Simulation summary

K2CuVSe4 (space group Fddd) by r2SCAN => volume 27.9 Å^3/atom; vs experimental value: volume 27.39 Å³/atom (293 K, diffraction)
cesium aluminum titanium oxide CsAlTiO4 (space group #44) by r2SCAN => volume 18.4 Å^3/atom